First-principles data

compound & symmetry & theory & V/N [Å^3/atom] & experiment \\
\hline
ordered RaZr₀.₅Ti₀.₅O₃ & R3m & r2SCANh & 14.2 & - \\
KCrSe₂ & Fd3̄m & PBE & 23.5 & - \\
WBO₄ & I4₁/amd & r2SCANh & 8.8 & - \\
Gd2GeCl2 & P-3m1 & r2SCAN+rVV10 & 26.8 & - \\
Mn5Pt2Ga & I4/mmm & r2SCAN & 14.5 & - \\
La₅Mn₂Si₂H₁₀ & I4/mmm & r2SCAN & 14.3 & - \\
NH₄PBr₄ & P1̄ & r2SCAN+D4 & 21.0 & - \\
RbVF6 & R-3m & PBE & 17.2 & - \\
K2PdTe2 & Immm & r2SCAN & 32.8 & - \\
half-Heusler ScPtSb & F4̄3m & PBE & 21.8 & - \\
Tl2GeBr6 & P-3m1 & rev-vdW-DF2 & 30.8 & - \\
YbNi4P2 & P42/mnm & r2SCAN & 12.5 & volume 12.75 Å³/atom (diffraction) \\
rubidium calcium chloride & Pm3̄m & r2SCAN & 30.9 & - \\
NiAs2 & C2/c & r2SCAN & 17.7 & NiAs2 (Pnnm): volume 16.29 Å³/atom (diffraction) \\
Sr₂Rh & Fm3̄m & r2SCAN & 32.2 & - \\
KLiZnO2 & C2/m & r2SCAN & 12.7 & - \\